First-principles data

ordered CdS0.5Se0.5 (R-3m)
functional: PBE+D4
remark: doubtful
DOS near EF (about ±0.2 eV): 0.107 states/eV per atom

ordered Hg0.5Zn0.5Te (P-4m2)
functional: revPBE+D3(BJ)
volume: 31 Å^3/atom

D03 AlFe3, neutral Fe-on-Al antisite defect (Fe_Al), 32-atom cell
functional: GGA-PBEsol
mean radial displacement of the defect's first coordination shell (positive outward): -0.056 Å
largest host-atom relaxation distance: 0.056 Å

AgAlSSe(010) surface (Cc), 12.5 Å film
functional: PBE+D3(BJ)
EA: 4.1 eV

Ru2Si2Y(100) surface (I4/mmm), 8.3 Å film
functional: GGA-PBE
DOS near EF (about ±0.2 eV): 0.742 states/eV per atom

MgO2Sn(100) surface (P4/nmm), 6.2 Å film
functional: GGA-PBE
mean nearest-neighbour distance: 2.022 Å
film thickness (nucleus to nucleus): 5.580 Å
smallest interatomic separation: 1.882 Å

C3Ti4 (R-3m), Hg at the Ti position (Hg_Ti) (site 2 of 2), 1 in 16
functional: GGA-PBE
remark: doubtful: it includes the strain energy of another functional's geometry
substitution energy E_sub: 3.7 eV

ordered Na0.5Li0.5Ta0.5Nb0.5O3 (R3)
functional: r²SCAN
computed band-gap energy: 3.5 eV

BaHf3O9Sr2 (P4/mmm), neutral Ba-on-Sr antisite defect (Ba_Sr), 30-atom cell, from the pure elements
functional: GGA-PBEsol
formation energy: 0.0 eV

RbF (Fm-3m), (001) surface, 5.5 Å film
functional: DFT-LDA
ionization potential (IP): 6.0 eV

zinc-blende AsB
functional: GFN1-xTB (tight binding)
modulus of rigidity (Hill average): 128.9 GPa
Young's modulus (Voigt–Reuss–Hill average): 304.0 GPa
elastic stiffness constant C11: 289.6 GPa
elastic stiffness constant C12: 92.14 GPa
elastic stiffness constant C44: 154.0 GPa
VRH Poisson's ratio: 0.179
experiment: shear modulus = 128 GPa (zinc blende, single crystal, from measured elastic constants), Young's modulus = 388 GPa (cubic, single crystal), C11 = 285 GPa (cubic, single crystal, 298 K), C12 = 79.5 GPa (zinc blende, single crystal, from C11 and literature bulk modulus), C44 = 149 GPa (zinc blende, single crystal, 300 K, picosecond ultrasonics with literature bulk modulus), Poisson's ratio = 0.22 (cubic)

Ga2AlP2As (I-4m2), (100) surface, 3.9 Å film
functional: GGA-PBEsol
EA: 3.7 eV

InGaSe2 (P-3m1), sheet, 1 layer
functional: PBE+D3(BJ)
remark: doubtful
ionization potential (IP): 6.0 eV

HfZrS4 (C2/m), sheet, 3 layers
functional: DFT-LDA
ionization potential (IP): 6.5 eV

Na2Pb7 (P-3m1)
functional: GGA-PBE
density: 7.923 g/cm3
mean nearest-neighbour distance: 3.388 Å
lattice parameter along the a axis: 6.767 Å
lattice constant c: 7.909 Å
average distance d_avg from Na to the 18 nearest atoms: 4.116 Å

Cs2F6PbSn (P4/mmm)
functional: SevenNet-0 (machine-learned potential)
ΔH_mix relative to CsPbF3 (Pm-3m) and CsSnF3 (Pm-3m): -1.691 meV/atom

MgZnSSe (P3m1)
functional: PBE0@PBE
computed largest eigenvalue gap in the neighborhood of the Fermi level: 3.392 eV
computed gap between the highest occupied and lowest unoccupied levels: 3.392 eV

NaAlAsI (Fmmm), (110) surface, 8.8 Å film
functional: GGA-PBE
mean nearest-neighbour distance: 2.665 Å
film thickness (nucleus to nucleus): 7.974 Å
smallest interatomic separation: 2.364 Å

ordered Mg0.5Zn0.5O (R-3m), N at the O position (N_O) (next to 3 Mg and 3 Zn), 1 in 16
functional: GGA-PBE
lattice parameter along the a axis: 3.038 Å
lattice constant c: 29.82 Å
average nearest-neighbor distance at the 6-coordinate dopant site: 2.136 Å
relative change in mean atomic volume: 0.389 %

CdO7V2Zn (C2)
functional: GGA-PBEsol
average ε∞: 5.045
directionally averaged long-wavelength refractive index: 2.246

Zr2SiGe (P21/m), (010) surface, 5.8 Å film
functional: rev-vdW-DF2
work function: 4.0 eV

ordered Sn0.25Si0.25Ge0.5(11-20) surface (R3m), 8.4 Å film, hydrogen-capped
functional: DFT-LDA
ionization potential (IP): 4.7 eV

ordered In0.25Ga0.5Al0.25As (P-4m2), Cd at the In position (Cd_In), 1 in 4
functional: HSE
computed largest eigenvalue gap in the neighborhood of the Fermi level: 0.829 eV
computed gap between the highest occupied and lowest unoccupied levels: 0.000 eV
largest on-site spin moment: 0.101 Bohr magnetons

CHf6N5 (C2/m)
functional: AM05
DOS near EF (about ±0.4 eV): 0.255 states/eV per atom